formula, space group, case, method, atomic volume [Å³/atom], experiment
monoclinic CdSnGe2O7, C2, -0.8% biaxial strain in the (001) plane, r²SCAN+rVV10, 12.7, -
hexagonal ZrSiO4, P-6m2, -, PET-OMat-S (machine-learned potential), 23.7, ZrSiO4 (I41/amd): volume 10.90 Å³/atom (diffraction)
monoclinic FeTi2Te3Se, Cm, -, vdW-DF-C09, 21.9, -
tetragonal SnP, I4mm, -, PET-OMAD-S (machine-learned potential), 21.6, -
rhombohedral In2GaAlS6, R3, R3 order with 100% unlike pairs, PET-OMat-S (machine-learned potential), 20.4, -
monoclinic Sn6SSe3Te2, C2/m, +1.2% biaxial strain in the (001) plane, DFT (PBEsol), 27.8, -
orthorhombic Cr4V2O13, Fmmm, -, PBE+U, 11.7, -
tetragonal CsNaHI, P4mm, -, WC, 35.8, -
wurtzite BAs, P63mc, -, GFN1-xTB (tight binding), 13.1, BAs (F-43m): volume 13.63 Å³/atom (diffraction)
tetragonal Cd4HgSe5, I-4m2, +3% biaxial strain in the (100) plane, Stillinger-Weber (force field), 28.9, -
rhombohedral GeSnAs2, R3m, -, DFT (LDA), 28.0, -
2H-GaSb, -, -, DFT (LDA), 27.7, -
In2PSb, P3m1, -, DFT (r2SCAN), 30.3, -
tetragonal In2GaAl3P6, P-4m2, -3% biaxial strain in the (110) plane, GFN1-xTB (tight binding), 22.4, -
Zr2Si, R-3m, -, rev-vdW-DF2, 21.5, Zr2Si (I4/mcm): volume 19.29 Å³/atom (diffraction)
tetragonal PbSnHf2O6, P4/mmm, -, DFT (PBE), 14.1, -
orthorhombic TaNb3P4, Pmm2, -1.2% biaxial strain in the (010) plane, MACE-MPA-0 (machine-learned potential), 15.3, -
tetragonal Ti2PtCu, P4/mmm, -, DFT (PBE), 15.2, -
FeOCl, P2/c, -0.5% uniaxial strain along [100], rVV10, 16.2, unstrained FeOCl (Pmmn): volume 16.47 Å³/atom (diffraction)
orthorhombic WVS3Te, Pmn21, -, optB88-vdW, 20.2, -
tetragonal Y2Ti2O5Se2, I4/mmm, at 4 GPa, DFT (PBEsol), 14.8, -
rhombohedral Ti2Nb3N5, R-3m, -1% biaxial strain in the (11-20) plane, DFT (PBE), 10.2, -
rhombohedral NbSiC2, R3m, -, PET-MAD-S 1.6 (machine-learned potential), 12.2, -
marcasite RuP2, -, at 8 GPa, SevenNet-l3i5 (machine-learned potential), 14.2, RuP2 (Pnnm) at ambient pressure: volume 14.42 Å³/atom (diffraction)